Calculated properties

optB86b-vdW gives Nb (niobium) (No. 229) a B0 of 179 GPa. Measurements on Nb (Im-3m) find a bulk modulus of 170 GPa (bcc).
r2SCAN0 predicts that cubic Hf3N4 (I-43d) has a B0 of 228 GPa. Experiment gives Hf3N4 (I-43d) a bulk modulus of 227 GPa (powder, compression measurements).
r2SCAN0 predicts that rhombohedral bismuth has a B0 of 28 GPa. Measurements on it find a bulk modulus of 32 GPa (298 K).
PBE predicts that TbN (Fm-3m) has a B0 of 159 GPa. As measured, it has a bulk modulus of 176 GPa (high-pressure X-ray powder diffraction to 43 GPa).
PBEsol gives Pd (Fm-3m) a B0 of 205 GPa. Measurements on Pd (Fm-3m) find a bulk modulus of 189 GPa (fcc).
B3LYP, Reuss's bound, as under hydrostatic pressure predicts that galenobismutite (PbBi2S4) (remark: it relaxed far from the starting structure) has a B0 of 20 GPa. When PbBi2S4 (Pnma) is measured, the bulk modulus is 51 GPa (galenobismutite, single crystal, third-order Birch-Murnaghan fit to 20.9 GPa, X-ray diffraction under pressure).
optB88-vdW predicts that zinc-blende boron phosphide has a B0 of 161 GPa. In the lab, it shows a bulk modulus of 173 GPa (zinc blende, elastic measurements).
r2SCAN, Reuss's bound, as under hydrostatic pressure predicts that LiN3 (lithium azide) (No. 12) has a B0 of 35 GPa. Measurements on it find a bulk modulus of 19.1 GPa (equation of state).
revTPSS predicts that CaZn2 (No. 74) has a B0 of 51 GPa.
HSEsol gives BaMnF4 (Cmc21) a B0 of 61 GPa.
PBEsol, Reuss's bound at 300 K, on the crystal relaxed again in that gives h-holmium manganite a B0 of 160 GPa.
PBE, under hydrostatic pressure gives orthorhombic lanthanum gallate (No. 62) a B0 of 153 GPa. Measurements on it find a bulk modulus of 172 GPa (isothermal equation of state from diffraction to 2.2 GPa).
PBEsol, Reuss's bound, as under hydrostatic pressure gives NbSe3 (P21/m) a B0 of 31 GPa.
B3LYP gives vanadium aluminum carbide MAX phase a B0 of 180 GPa. Experiment gives it a bulk modulus of 201 GPa (MAX phase).
HSE06+D3 predicts that rutile nickel fluoride (remark: D3 may have made this false) has a B0 of 124 GPa. In experiments on it, the bulk modulus is 119 GPa.
optB86b-vdW, under hydrostatic pressure predicts that chalcopyrite copper gallium sulfide has a B0 of 81 GPa. Experiment gives CuGaS2 (I-42d) a bulk modulus of 94 GPa (chalcopyrite).